Crystal & Space group & System & Theory & Remark & Result & experimental value \\
\hline
KAgF$_3$ & I4/mcm, No. 140 & - & SevenNet-0 (machine-learned potential) & - & volume 16.9 Å³ per atom & KAgF3 (Cmmm): volume = 16.10 Å³/atom (diffraction) \\
hexagonal-diamond Ge & - & +1.5% biaxial strain in the (0001) plane & GFN1-xTB (tight binding) & - & volume 24.9 Å³ per atom & unstrained Ge (Fd-3m): volume = 22.63 Å³/atom (diffraction) \\
Ba$_2$NF & P$\bar{3}$m1, No. 164 & +4.5% biaxial strain in the (0001) plane & GW (G0W0 from PBE) & - & calculated minimum direct band gap 2.138 eV & - \\
WReS$_6$ & P4/mmm, No. 123 & - & PET-MAD-S 1.6 (machine-learned potential) & - & lowest zone-center optical phonon frequency (negative if imaginary) -126.5 1/cm & - \\
MnFe$_2$Co & R$\bar{3}$m, No. 166 & +2% uniaxial strain along [11-20] & PBE & doubtful & net magnetization 0.99 μ_B/atom & - \\
rhombohedral GeTe & - & - & PBE & - & bulk elastic modulus 32 GPa & bulk modulus = 49.9 GPa \\
spinel Zr$_3$N$_4$ & - & - & PBEsol & - & crystal density 5.848 g/cm^3; ⟨d$_{NN}$⟩ 2.122 Å; lattice parameter along the a axis 9.081 Å; Zr-site bond distance averaged over the first neighbor shell 2.173 Å & Zr3N4 (phase not stated): density = 5.9 g/cm³ \\
Pt$_4$TiSi$_3$ & Pm, No. 6 & -2.4% biaxial strain in the (010) plane & rSCAN & - & electronic density of states near the Fermi level (within about 0.2 eV) 0.362 states/eV per atom & - \\
RuSi2 & Fm-3m & - & PET-OMAD-S (machine-learned potential) & - & volume 14.8 Å³ per atom & - \\
WSe$_2$ & P6$_3$/mmc, No. 194 & on the lattice of WS2 & PBE+D3(BJ) & - & directionally averaged hole effective mass (harmonic mean) 0.736 m0; Hill shear modulus 87.18 GPa; VRH-averaged elastic modulus E 212.7 GPa; second-order elastic constant C$_{11}$ 295.4 GPa; second-order elastic constant C$_{12}$ 65.09 GPa & WSe2 (2H (Bernal-stacked) bilayer, P63/mmc): hole mass = 0.38 m_e (few layers, 2 layers, scanning SET compressibility); WSe2 (P63/mmc): Young's modulus = 258.6 GPa (monolayer) \\
inverse perovskite Sc$_3$InN & - & +0.5% biaxial strain in the (001) plane & PBEsol & - & electronic density of states near the Fermi level (within about 0.2 eV) 0.467 states/eV per atom; E$_{strained}$ − E$_{unstrained}$ 0.636 meV atom⁻¹; mean in-plane stress σ$_∥$ (positive = tensile) 1.283 GPa & - \\
Rb$_4$PtPdC$_4$ & P$\bar{3}$m1, No. 164 & on the lattice of Cs4PtPdC4 & HSE06@PBE & - & calculated minimum direct band gap 2.104 eV & - \\
HfGeTi$_2$O$_8$ & P2, No. 3 & - & PBE & - & calculated E$_g$ 2.81 eV & - \\
zincblende SiGe & - & - & PBEsol & - & polycrystalline Poisson's ratio ν (Hill average) 0.212; empirically predicted hardness H$_V$ 8.681 GPa; polycrystalline longitudinal sound velocity 6.324 km/s; transverse wave speed c$_T$ in a polycrystalline solid 3.822 km/s; Θ$_D$ (elastic) 454.1 K & - \\
HfVS$_4$ & - & sheet & PBE & - & workfunction 5.80 eV & - \\
Mo3ReS8 & Imm2 & - & vdW-DF2 & - & electronic density of states near the Fermi level (within about 0.4 eV) 0.281 states/eV per atom & - \\